* YHf2N3 (P-3m1), -2% [0001] uniaxial strain: hybrid DFT (HSE06) mean atomic volume 12 A^3/atom
* RbNaMg2As2 (P4mm): SG4 (remark: doubtful) mean high-frequency relative permittivity 7.987, static refractive index n(0) averaged over directions 2.826
* TiIr6Rh (Fm-3m): DFT (r2SCAN) (remark: doubtful) near-Fermi-level density of states (DOS, window half-width ≈ 0.2 eV) 0.683 states/eV per atom
* ZrRu3O8 (Immm): hybrid DFT (HSE06) calculated energy band gap 0.0 eV
* PbSi3C3Sn (Pm): DFT (LDA) (remark: doubtful: it includes the strain energy of another functional's geometry) E_f 0.5 eV per atom
* AgBS2 (C2/c), (001)-plane biaxial strain: -1%: ωB97X (remark: doubtful: the step to a band edge, which was taken from another method's bands, may not hold here) calculated energy band gap 7.3 eV
* TaZnBi (I4/mmm): DFT (r2SCAN) (remark: without LO-TO splitting) highest-frequency Γ mode without LO–TO splitting 181 cm-1
* ordered In0.5Al0.5P (I-42d): BLYP mean high-frequency relative permittivity 9.672, static refractive index n(0) averaged over directions 3.110; vs experiment: In0.5Al0.5P (alloy, F-43m): refractive index = 2.9251 (film, at 1735.21 nm, spectroscopic ellipsometry at 1.735 µm)
* Pb6HgS6Se (R3m): DFT (PBEsol) mean atomic volume 33 A^3/atom
* Cd3MgS2Te2 (R3m): DFT (r2SCAN) wavenumber of the lowest-lying optical phonon at the Brillouin zone centre (negative if imaginary) 25.48 cm-1
* CrRh3 (P63/mmc): SevenNet-0 (machine-learned potential) mean atomic volume 14 A^3/atom
* BaLa2Cu (P4mm): r2SCAN+SOC near-Fermi-level density of states (DOS, window half-width ≈ 0.2 eV) 1.266 states/eV per atom, mean carrier speed at the Fermi energy 2.890 10⁵ m/s
* Cu3BiTe4 (I4/mmm): mBEEF near-Fermi-level density of states (DOS, window half-width ≈ 0.2 eV) 0.561 states/eV per atom
* Sr3Sc4O9 (R3): DFT (r2SCAN) m_e* 0.79 m₀
* Cr3FeAl4 (P4/mmm): hybrid DFT (HSE06) (remark: not the ground state) net magnetization 1.6 μB per atom
* hexagonal gallium nitride, strained +1.5% in shear between [0001] and [1-100]: PBEsol on HSE06 bands with spin–orbit coupling isotropic average of the electron mobility at room temperature 1765 cm²/Vs, hole mobility at room temperature averaged over x, y and z 80.73 cm²/Vs; vs experiment: unstrained GaN (P63mc): electron mobility = 900 cm²/(V s) (bulk); unstrained GaN (wurtzite, P63mc): hole mobility = 30 cm²/(V s) (highest value)
* CaMgAl (P-62m): PET-OMat-S (machine-learned potential) wavenumber of the lowest-lying optical phonon at the Brillouin zone centre (negative if imaginary) 114.6 cm-1
* Ba2AlVO6 (Fm-3m): DFT (r2SCAN) (remark: doubtful) harmonic mean of the directional hole effective masses 1.274 m₀
* Sr2AgAs (R-3m), in the unit cell of Sr2AgP: DFT (PBEsol) calculated energy band gap 0.2 eV
* Mn3Si4 (I4/mmm): PET-OMat-S (machine-learned potential) elastic stiffness coefficient c44 65.80 GPa, polycrystalline Poisson's ratio ν (Hill average) 0.315, longitudinal wave speed c_L in a polycrystal 7.692 km/s, transverse elastic wave velocity in the polycrystal 3.998 km/s, Debye temperature from elastic constants 595.4 K
* Co2RhNi3Mg6 (Immm): DFT (PBEsol) Debye temperature from elastic constants 446.8 K
* Cd2Zn3S2Te3 (R3m): DFT (r2SCAN) mean atomic volume 27 A^3/atom
* RePt3 (I4/mmm): hybrid DFT (HSE06) elastic stiffness coefficient c13 250.1 GPa, elastic stiffness coefficient c33 480.9 GPa, elastic stiffness coefficient c44 196.0 GPa, polycrystalline Poisson's ratio ν (Hill average) 0.296, longitudinal wave speed c_L in a polycrystal 4.981 km/s, transverse elastic wave velocity in the polycrystal 2.683 km/s
* Ba2BeN2 (I4/mmm), +1.5% [100] uniaxial strain: DFT (PBEsol) E(ε) − E(0) 1.109 meV per atom, tension-positive uniaxial stress 1.271 GPa
* Ruddlesden-Popper Ba2ZrO4, (001)-plane biaxial strain: -4.5%: DFT (PBEsol) (remark: without LO-TO splitting) highest-frequency Γ mode without LO–TO splitting 685 cm-1
* CrFe2Pd2 (I4/mmm): hybrid DFT (HSE06) (remark: doubtful) mean atomic volume 15 A^3/atom
* Ca4Cu3AuGa2 (Cm): r2SCAN+SOC near-Fermi-level density of states (DOS, window half-width ≈ 0.2 eV) 0.455 states/eV per atom
* LaYSeP (R3m): hybrid DFT (HSE06) calculated energy band gap 0.0 eV
* PdRh2 (I4/mmm): DFT (PBEsol) mean ρ_0 × λ over crystal directions 3.934 10⁻¹⁶ Ω m², ab-plane ρ × λ 3.651 10⁻¹⁶ Ω m², bulk resistivity × MFP, c direction 4.658 10⁻¹⁶ Ω m², polycrystalline Poisson's ratio ν (Hill average) 0.300, longitudinal wave speed c_L in a polycrystal 5.783 km/s, transverse elastic wave velocity in the polycrystal 3.091 km/s
* manganese tantalate (C2/m): DFT (PBEsol) (remark: without LO-TO splitting) highest-frequency Γ mode without LO–TO splitting 822 cm-1
* YIr2Al3 (P6/mmm): DFT (LDA) near-Fermi-level density of states (DOS, window half-width ≈ 0.2 eV) 0.551 states/eV per atom
* Ti3B4 (Immm): hybrid DFT (HSE06) (remark: doubtful: it includes the strain energy of another functional's geometry) E_f -1.0 eV per atom